Computed values

Q: What does HSE06@PBE give for the indium gallium aluminum antimonide InGaAlSb<sub>3</sub> (space group Cm) (input geometry with Cm symmetry, configuration 1)?
A: The calculated smallest direct gap is 0.679 eV.

Experimentally, unstrained TiO2 (anatase, I41/amd) has a smallest direct gap of 3.98 eV (experiment quoted from earlier work).
Task: estimate the HSE06 result for anatase TiO<sub>2</sub> (ε<sub>biax</sub> = +3% in the (100) plane).
Answer: calculated smallest direct gap 3.943 eV

Q: What does HSE03 give for the scandium indium gallium nitride ScInGaN<sub>3</sub> (space group P3m1)?
A: The calculated smallest direct gap is 1.723 eV.

Task: estimate the PBE result for an ultrathin sheet of Mo1 S1 Te1.
Answer: calculated smallest direct gap 1.307 eV

Task: estimate the GLLB-SC result for γ-Ca2SiO4 (space group Pnma).
Answer: calculated smallest direct gap 8.369 eV

Q: What does mBJ give for RuFe3Si4 (space group R3)?
A: The calculated smallest direct gap is 0.361 eV.

Task: estimate the PBEsol result for the gallium aluminum phosphide GaAl<sub>4</sub>P<sub>5</sub> (space group Imm2) (pressurized to 1 GPa).
Answer: calculated smallest direct gap 1.463 eV

Task: estimate the PBE result for the barium tin zirconium oxide BaSnZr<sub>2</sub>O<sub>6</sub> (space group P4/mmm).
Answer: calculated smallest direct gap 2.922 eV

Q: What does PW91 give for the calcium lead telluride CaPbTe<sub>2</sub> (space group P4/mmm)?
A: The calculated smallest direct gap is 1.089 eV.

Task: estimate the PBE result for Ge2 S1 Te1 (space group Cm) (pressurized to 4 GPa).
Answer: calculated smallest direct gap 0.345 eV

Q: What does HSE06@PBE give for Br1 Cs2 I1 O6 (space group Cm)?
A: The calculated smallest direct gap is 4.441 eV.

Q: What does HSE06+D3(BJ) give for Al5 As2 P2 Sb1 (space group I-4m2)?
A: The calculated smallest direct gap is 1.784 eV.

Task: estimate the r2SCANh result for the copper indium gallium oxide Cu<sub>2</sub>InGaO<sub>4</sub> (space group P2/m).
Answer: calculated smallest direct gap 1.779 eV

Q: What does PBE0@PBE give for S1 Se1 Sn1 (space group P3m1) (under uniaxial strain of +2.4% in the [1-100] direction, other dimensions fixed)?
A: The calculated smallest direct gap is 2.217 eV.

Q: What does GW (G₀W₀@PBEsol) give for SnGeSeTe (space group Pm) (+3.6% shear strain between [100] and [010])?
A: The calculated smallest direct gap is 0.856 eV.

Q: What does HSE06 give for the yttrium hafnium titanium oxide Y<sub>2</sub>HfTiO<sub>7</sub> (space group Cm)?
A: The calculated smallest direct gap is 6.032 eV.

Task: estimate the r2SCAN result for GaAlSb2 (space group P3m1).
Answer: calculated smallest direct gap 0.576 eV

Task: estimate the PBE0@PBE result for Al1 As1 In1 P1 (space group R3m) (ε<sub>biax</sub> = -1.5% in the (0001) plane).
Answer: calculated smallest direct gap 2.144 eV

Task: estimate the GW (G₀W₀@LDA) result for Al3 As1 P2 (space group P3m1) (under biaxial strain of +2.25% in the (10-10) plane, other dimensions fixed).
Answer: calculated smallest direct gap 2.531 eV

Q: What does HSE06@PBE give for InAl2P3 (space group Cmc21)?
A: The calculated smallest direct gap is 2.646 eV.

Task: estimate the r2SCAN result for the rubidium copper oxide RbCuO (space group I4/mmm).
Answer: calculated smallest direct gap 1.533 eV

Task: estimate the PBEsol result for the potassium silver bromide K<sub>2</sub>AgBr<sub>3</sub> (space group P-3m1) (with the lattice vectors of K<sub>2</sub>AgCl<sub>3</sub>).
Answer: calculated smallest direct gap 2.670 eV

Q: What does PBE give for Al3 As2 Sb1 (space group P3m1) (shear strain of +4.5% between the [11-20] and [1-100] directions)?
A: The calculated smallest direct gap is 0.497 eV.

Q: What does PBE0@PBE give for an ultrathin sheet of indium telluride InTe (with the lattice vectors of InSe)?
A: The calculated smallest direct gap is 2.946 eV.

Task: estimate the PBE result for Si3C2Ge (space group C2221).
Answer: calculated smallest direct gap 0.334 eV

Task: estimate the HSE06@PBE result for the bismuth indium oxide BiIn<sub>3</sub>O<sub>6</sub> (space group R3).
Answer: calculated smallest direct gap 3.356 eV

Experimentally, unstrained BaTiO3 (tetragonal, P4mm) has a smallest direct gap of 3.05 eV (single crystal, 298 K, from k^2 extrapolation, optical absorption edge).
Q: What does GW (G₀W₀@PBE) give for tetragonal BaTiO3 (space group P4mm) (-1% uniaxial strain along [100])?
A: The calculated smallest direct gap is 3.883 eV.

Task: estimate the r2SCAN result for Ca3NP (space group Pm-3m).
Answer: calculated smallest direct gap 1.145 eV

Task: estimate the GFN1-xTB (tight binding) result for Ge3Si5 (space group Cmm2) (+1.6% uniaxial strain along [010], other dimensions held).
Answer: calculated smallest direct gap 0.316 eV

Experimentally, Al0.5In0.5N (alloy, wurtzite, P63mc) has an optical gap of 2.56 eV (film, sputtered on sapphire, degenerate n-type 10^20-10^21 cm-3, Burstein-Moss shifted).
Task: estimate the PBE result for the indium aluminum nitride InAlN<sub>2</sub> (space group P3m1).
Answer: calculated smallest direct gap 0.910 eV

Task: estimate the PBE result for Hf1 O8 Si1 Sn2 (space group Pmmm).
Answer: calculated smallest direct gap 1.723 eV

Experimentally, Cu2O (Pn-3m) has a band gap of 2.1 eV (cuprite).
Task: estimate the PBEsol result for cuprite (Cu<sub>2</sub>O).
Answer: calculated smallest direct gap 0.520 eV